L12 Mn3Pt (Pm-3m): calculated and measured properties

Band gap: calculated: WC 0.00 eV; mBEEF 0.00 eV; LDA 0.00 eV; LAK 0.00 eV; PBE 0.00 eV | lab: 0 eV (cubic L1_2, metallic, no gap)
Resistivity at 300 K: calculated: phonons alone in PBEsol, with the spins held in order, at 300 K 16.03 μΩ cm | lab: 65 μΩ cm (cubic L1_2, single crystal, 300 K, electrical transport)
Volume: calculated: PBEsol 11.59 Å³/atom; r2SCAN 15.22 Å³/atom; HSE06 16.21 Å³/atom; PBE 12.89 Å³/atom; mBEEF 15.25 Å³/atom | lab: 14.08 Å³/atom (diffraction)
Lattice constant a: calculated: r2SCAN 3.934 Å | lab: 3.83 Å; 3.834 Å (γ', ordered Cu3Au type)